First-principles data

Calculations on dilithium chromate (Li$_{2}$CrO$_{4}$) (R-3) with MS0 yield a theoretical max. energy gap near E$_{F}$ of 3.344 eV and a theoretical energy gap between occupied and unoccupied states of 3.344 eV.
With DD-PBE0, we obtain for a substitutional iodine impurity at the bromine site (site 2 of 2) in CaHBr$_{2}$ (P-1) (substitution level 1/16) a theoretical max. energy gap near E$_{F}$ of 8.365 eV and a theoretical energy gap between occupied and unoccupied states of 8.365 eV.
With DFT-r2SCAN, we obtain for Ga substituting for Si in tetragonal SiS2 (I-42d) (1 in 8) (remark: doubtful: the moment doesn't fit the electron count, so bands are partly filled on this k-mesh) a theoretical max. energy gap near E$_{F}$ of 3.473 eV and a theoretical energy gap between occupied and unoccupied states of 0.000 eV.
With HISS, we obtain for a neutral Bi vacancy in KP2BiS6 (P21) (40-atom cell) a theoretical max. energy gap near E$_{F}$ of 1.763 eV, a theoretical energy gap between occupied and unoccupied states of 1.492 eV, a total magnetization of the cell of 1 μB and a largest local spin magnetic moment μ$_{spin}$ of 0.290 μB. When undoped KP2BiS6 (P21) is measured, the band gap is 2.3 eV (powder, 295 K, UV-vis diffuse reflectance).
Calculations on gallium monosulfide (GaS) (R-3m) with DFT-HSE06 yield a theoretical max. energy gap near E$_{F}$ of 2.417 eV and a theoretical energy gap between occupied and unoccupied states of 2.417 eV. Measurements on GaS (3-layer polytype, R-3m) find a band gap of 2.55 eV (film, room-temperature photoluminescence).
With SOGGA, we obtain for Pb substituting for Ag in Rb5AgO2Te (P4/mmm) (1 in 4) (remark: doubtful) a theoretical max. energy gap near E$_{F}$ of 0.615 eV.
With r²SCAN+D3(BJ), we obtain for a substitutional cesium impurity at the rubidium site in AuKRbSb (P2$_{1}$/m) (substitution level 1/8) a theoretical max. energy gap near E$_{F}$ of 1.168 eV and a theoretical energy gap between occupied and unoccupied states of 1.168 eV.
Calculations on a neutral lithium interstitial defect in AlGa$_{5}$As$_{5}$Sb (Cm) (periodic cell with 36 atoms) with DFT-HSE06 yield a theoretical max. energy gap near E$_{F}$ of 1.228 eV and a theoretical energy gap between occupied and unoccupied states of 0.000 eV.